tetragonal PdMnSb (I-4m2) / WC (remark: not the ground state) / DOS near EF (about ±0.4 eV): 0.438 states/eV per atom / max. atomic spin moment ms: 4.203 Bohr magnetons; vs measured: PdMnSb (half-Heusler, F-43m): ordered moment 3.95 μB (for Mn, spin moment only, XMCD sum rules)
tetragonal perovskite barium metatitanate, uniaxial strain ε = +0.5% along [001] / vdW-DF-cx / calculated minimum direct band gap: 2.216 eV; vs measured: unstrained BaTiO3 (tetragonal, P4mm): smallest direct gap 3.05 eV (single crystal, 298 K, from k^2 extrapolation, optical absorption edge)
HfSiC2 (P3m1), -0.5% biaxial strain in the (11-20) plane / PBE+SOC / CBM effective mass: 0.55 mₑ
orthorhombic Rb2PtS2 (Immm) / DFT (PBE) / average volume per atom: 27 Å^3/atom; vs measured: volume 26.33 Å³/atom (diffraction)
hexagonal LiGaC (P63/mmc) / DFT (PBE) / E_form: 0.2 eV/atom
monoclinic wolframite scandium orthoniobate, -2% biaxial strain parallel to (001) / rSCAN (remark: doubtful) / hole eff. mass (directional harmonic avg.): 1.223 mₑ
tetragonal Ru2HgSi (P4/mmm) / DFT (PBEsol) / DOS near EF (about ±0.2 eV): 1.077 states/eV per atom / mean Fermi speed: 3.144 10⁵ m/s
TiMoCo3Al3 (R-3m) / DFT (PBEsol) / total magnetic moment per atom: 0.1 μB/atom
LaCuOSe (P4/nmm), +1% uniaxial strain along [100] / HSE06 hybrid DFT / calculated energy band gap: 2.7 eV; vs measured: unstrained LaCuOSe (ZrCuSiAs type, P4/nmm): band gap 2.8 eV
hexagonal LiPbSn (P63/mmc) / MACE-MPA-0 (machine-learned potential) / average volume per atom: 27 Å^3/atom
CdHgS2 (P-4m2) / PW91 / average volume per atom: 27 Å^3/atom
tetragonal KNaMg2As2 (P4mm), ε_biax = +3% in the (100) plane, all other strains zero / DFT (PBEsol) / mean nearest-neighbor separation: 2.919 Å / minimum first-shell coordination distance d_min of Mg: 2.694 Å / maximum first-shell bond length around magnesium: 2.757 Å